Computed values

crystal  space group  method  remark  result  lab value
MnPd4Sb  C2/m  r²SCAN  -  modulus of the Mn atomic spin moment with SO coupling 4.15 μB; total spin magnetization with SOC 4.38 μB per formula unit  -
Ta3Mo2  I4/mmm  r²SCAN  -  imaginary part of the interband dielectric function at 3 eV 20; imaginary part of the interband dielectric function at 5 eV 18  -
monoclinic KMoCl6  C2/c, #15  r²SCAN+U+rVV10 shifted to the HSE06 gap  -  n (E ∥ b, λ = 589 nm) 2.45; n (λ = 589 nm, E at 26° to c) 2.49; refractive index at 589 nm for light polarized at 32° to a 2.78  -
Li2AgPuCl6  R3  r²SCAN  -  energy offset ΔE to the next same-spin valence band 0.19 eV; energy offset to the valence-band maximum of the other spin channel 1.24 eV  -
hexagonal YMgIr  P-62m, #189  r²SCAN  -  average Bader volume of Y 15.8 Å³; average Bader volume of Mg 6.5 Å³; average Bader volume of Ir 38.9 Å³  -
hexagonal Lu3Ni7B2  P6_3/mmc, #194  r²SCAN  -  mean Bader charge on lutetium atoms 1.50 e; mean Bader charge on nickel atoms -0.54 e; mean Bader charge on boron atoms -0.35 e  -
monoclinic copper(II) sulfate (CuSO4)  P2_1/m, #11  r²SCAN+U+rVV10  -  AFM–PM transition temperature T_N 10 K; magnetic ordering temperature in the mean-field approximation 20 K; Curie–Weiss temperature -15 K; magnon bandwidth 11 meV; fastest spin-wave speed 5.1 km/s; velocity of the slowest spin waves 1.9 km/s  CuSO4 (Pnma): Néel temperature 34.5 K, Curie-Weiss temperature -77.5 K
orthorhombic AgCuPdO4  Imma, #74  r²SCAN  -  mass density 6.86 g/cm³  -
rhombohedral FrTe2O6  R-3m, #166  r²SCAN  -  per-atom electron population of the occupied Te(5s) states 0.9; tellurium 5s band centre (filled states only, valence band top at zero) -10.22 eV; per-atom electron population of the occupied Te(5p) states 1.3; tellurium 5p band centre (filled states only, valence band top at zero) -6.97 eV; per-atom electron population of the occupied O(2p) states 4.9; oxygen 2p band centre (filled states only, valence band top at zero) -3.78 eV  -
rhombohedral Tl3MoO3F3  R3, #146  HSE06  -  computed min. direct gap 4.20 eV; computed band gap with SOC 3.89 eV; computed lowest direct energy gap with spin–orbit effects 4.02 eV  -
triclinic C6H12O12·2H2O  P-1, #2  HSE06  -  computed min. direct gap 7.15 eV; computed band gap with SOC 6.85 eV  -
rhombohedral ThOI  R-3m, #166  r²SCAN+rVV10  -  number of electrons per f.u. not assigned to any atom 0.08  -
Pr2OSe2  P21/c  HSE06  4f levels left out  computed electronic band gap 2.90 eV  -
Hf2Pt2InBi  I-42d  r²SCAN  -  electron eff. mass (ab plane) 0.71 m_0; electron effective mass along [001] 0.80 m_0  -
Nb6PtGe  Pm-3  r²SCAN  -  spontaneous magnetization 0.12 T; spin polarization at the Fermi level 14 %  -
tetragonal Cs2ThI2Br4  I4/mmm, #139  r²SCAN+rVV10  -  EFG V_zz (Br) 2.08 ×10²¹ V/m²; EFG asymmetry parameter η at the Br site 0.38; Br NQCC (absolute value) 15.5 MHz; max. NQR freq. (Br) 7.94 MHz  -
orthorhombic Sc6Mg5Sn  Cmmm, #65  r²SCAN  -  V/N 22.8 Å3/atom  -
Ag2NbO2(PO4)  C2/m  r²SCAN  -  average Bader volume of Ag 19.2 Å³; average Bader volume of Nb 9.4 Å³; average Bader volume of P 2.8 Å³; average Bader volume of O 13.8 Å³  -
tetragonal RbKLi2S2  P4mm, #99  r²SCAN shifted to the HSE06 gap  -  static refractive index n(0) 1.90; electronic contribution to the dielectric constant 3.59; optical constant n at 589 nm 1.96; long-wavelength birefringence 0.016; birefringence at 589 nm 0.020; ν_d 21  -
tetragonal Ru2HfGa  P4/mmm, #123  r²SCAN  metallic, and in good metals electrons carry most of the heat  κ_el at 300 K from the Wiedemann–Franz relation 65 W m⁻¹ K⁻¹; Pugh ratio (K/G) 2.27; compressional wave velocity 5.25 km/s; transverse elastic wave velocity v_t 2.77 km/s; average elastic wave velocity v_m 3.09 km/s; Debye temperature (Θ_D) 373 K; κ_L,min 0.98 W m⁻¹ K⁻¹  -
cubic Sc4PdIn12  Im-3m, #229  r²SCAN  -  per-atom electron population of the occupied Sc(3d) states 1.9; mean energy of the filled scandium 3d states measured from the Fermi level -1.75 eV; per-atom electron population of the occupied Pd(4d) states 9.3; mean energy of the filled palladium 4d states measured from the Fermi level -4.06 eV; per-atom electron population of the occupied In(5s) states 1.1; mean energy of the filled indium 5s states measured from the Fermi level -5.89 eV  -
Y4GaSn3  Pmm2  r²SCAN  -  imaginary part of the interband dielectric function at 3 eV 13; imaginary part of the interband dielectric function at 5 eV 10  -
SrLaZn4  P6/mmm  r²SCAN  -  bulk resistivity times mean free path along the axis where the product is largest 22.1 ×10⁻¹⁶ Ω m²  -
rhombohedral Rh3Zn3Sb  R-3m, #166  r²SCAN  -  V/N 15.7 Å3/atom  -